Simulation summary

We ran r2SCAN on Na5LiO3 (P-3m1) and found that its volume is 13.0 A^3/atom.
We ran r2SCAN on Tl3O(NO2) (Pm) and found that its ΔEf is -0.51 eV/atom.
We ran r2SCAN on Mg5I2O12 (R-3) and found that its calculated band gap is 2.87 eV.
When BiIO4 (C2/m) is calculated with r²SCAN+rVV10, the volume is 14.8 A^3/atom. When BiIO4 (Pca21) is measured, the volume is 14.96 Å³/atom (296 K, diffraction).
We ran r²SCAN+rVV10 on Li2CdCl4 (P21/m) and found that its ΔEf is -1.78 eV/atom.
When Y2ScB5 (Cmcm) is calculated with PBE, the calculated band gap is 0.00 eV.
When SrCo2H6 (P63/mcm) is calculated with r2SCAN (remark: the magnetic order is undecided), the net magnetization is 0.22 μB/atom.
When CsGa3As2S2 (I-4m2) is calculated with HSE06, the calculated lowest direct bandgap is 1.78 eV.
We ran optB86b-vdW on YOBr (P4/nmm) and found that its theoretical density is 4.99 g cm⁻³ and its energy above the convex hull of competing phases is -100 meV/atom.
When K2HfSb2 (Ibam) is calculated with PBE, the calculated band gap is 0.31 eV.
When SrAgAs (P63/mmc) is calculated with PBE, the net magnetization is 0.00 μB/atom.
We ran r2SCAN on orthorhombic Cu2GeSe3 and found that its theoretical density is 5.60 g cm⁻³, its energy above the convex hull of competing phases is 12 meV/atom, its E_coh per atom is 3.50 eV/atom and its density of states at the Fermi energy is 0.12 per eV per atom. When it is measured, the density is 5.57 g/cm³.